{"formula": "cubic BaO3Ti", "case": "(001) in-plane biaxial strain of +2.4%", "xc": "DFT (PBEsol)", "V/N [A^3/atom]": 13.0, "experimental value": "unstrained BaO3Ti (Pm-3m): volume 13.14 Å³/atom (298 K, diffraction)"}
{"formula": "ReFeNi2", "sg": "Pmmm", "xc": "MACE-MPA-0 (machine-learned potential)", "remark": "not the ground state", "ΔEf [eV per atom]": 0.03}
{"formula": "Au2InPd", "sg": "P4/mmm, #123", "case": "(001) in-plane biaxial strain of -3%", "xc": "DFT (LDA)", "density of states within about 0.2 eV of the Fermi energy [states/eV per atom]": 0.395, "avg. Fermi velocity vF [10⁵ m/s]": 7.538, "E(ε) − E(0) [meV/atom]": 6.816, "mean in-plane normal stress in the tension-positive convention [GPa]": -2.642}
{"formula": "cubic Br3CsSn", "xc": "DFT (r2SCAN)", "hole eff. mass (directional harmonic avg.) [m_e]": 0.064}
{"formula": "LiMgSb", "sg": "P4/nmm, #129", "xc": "PET-OMat-S (machine-learned potential)", "isotropic shear modulus μ (Hill approximation) [GPa]": 17.03, "VRH-averaged elastic modulus E [GPa]": 44.84, "elastic tensor component C11 [GPa]": 75.55, "elastic tensor component C12 [GPa]": 25.90, "elastic tensor component C13 [GPa]": 24.12, "elastic tensor component C33 [GPa]": 67.23}
{"formula": "B1 HLi", "case": "(001) in-plane biaxial strain of +1%", "xc": "HSE06@PBE", "calculated energy gap [eV]": 3.86}
{"formula": "InLa2Ru6Si3", "sg": "Pmm2, #25", "case": "under uniaxial strain of +1.5% in the [001] direction", "xc": "MACE-MPA-0 (machine-learned potential)", "remark": "doubtful: it relaxed to a cell whose proportions differ from the given one's by over 8%", "V/N [A^3/atom]": 18.4}
{"formula": "Al3As2P", "sg": "P3m1, #156", "case": "(0001) in-plane biaxial strain of -0.5%", "xc": "PBE0", "calculated energy gap [eV]": 2.76}